Simulation summary

NiTa2O6 (space group P42/mnm) by r2SCAN+D4 → cell volume per atom 11.2 Å³/atom; vs lab value: volume = 11.33 Å³/atom (diffraction)
alamosite (lead metasilicate) by rev-vdW-DF2 → unit-cell parameter a 11.239 Å, cell length b 7.068 Å, lattice parameter c 13.044 Å, β 119.45 °; vs lab value: a = 11.195, b = 7.037 Å (single crystal, single-crystal X-ray diffraction, on the paper's own axes)
C15 TaV2 (space group Fd-3m) by PBE+D3 → elastic tensor component C<sub>33</sub> 279 GPa, elastic tensor component C<sub>44</sub> 34.8 GPa, elastic tensor component C<sub>66</sub> 34.8 GPa
Ga<sub>3</sub>SmK<sub>3</sub>B<sub>12</sub>S<sub>12</sub>I (space group P6<sub>3</sub>22, no. 182) by r2SCAN+D4 → unit-cell parameter a 12.848 Å, lattice parameter c 9.278 Å; vs lab value: a = 12.921, c = 9.318 Å (293 K, diffraction)